NaBa2Cu3S5 (space group C2/m)
functional: B3LYP
volume per atom: 22.8 Å³/atom
expt.: volume = 21.35 Å³/atom (293 K, diffraction)

portlandite Ca(OH)2
functional: PBEsol
remark: without LO-TO splitting
top zone-centre optical mode: 3660 cm⁻¹
expt.: highest zone-centre phonon = 3620 cm⁻¹ (Raman spectroscopy)